Simulation summary

Formula, Symmetry, Theory, E_f [eV atom⁻¹], measured
La2ThIr3C3 (lanthanum thorium iridium carbide), "Pmmm, No. 47", r²SCAN, -0.56, -
ZrNiAl intermetallic, "P-62m, No. 189", r2SCAN+rVV10, -0.67, -
ordered Ge0.2Si0.8C, "I-4, No. 82", r²SCAN, -0.17, -
CaAg2(CN)4, "P2/m, No. 10", r²SCAN, 0.01, -
AgAuF2, I-42d, r²SCAN, -0.72, -
L12 ZrAl3, Pm-3m, PBEsol, -0.48, "ZrAl3 (D023 tetragonal (tI16), I4/mmm): formation enthalpy = -206.4 kJ/mol (298 K, solution calorimetry in liquid Al)"
SCl6, "R-3, No. 148", r2SCAN+rVV10, -0.10, -
Sc4O4(OH)3F, "Pm, No. 6", r²SCAN, -3.05, -
SrPtSb (strontium platinum antimonide), "P-6m2, No. 187", r²SCAN, -1.08, -
HgICl, "Pmmn, No. 59", r2SCAN+D4, -0.56, -
Hg2CdI6 (mercury cadmium iodide), "C222, No. 21", rev-vdW-DF2, -0.35, -
KBa(N3)2F, I4/mcm, r2SCAN+rVV10, -0.82, -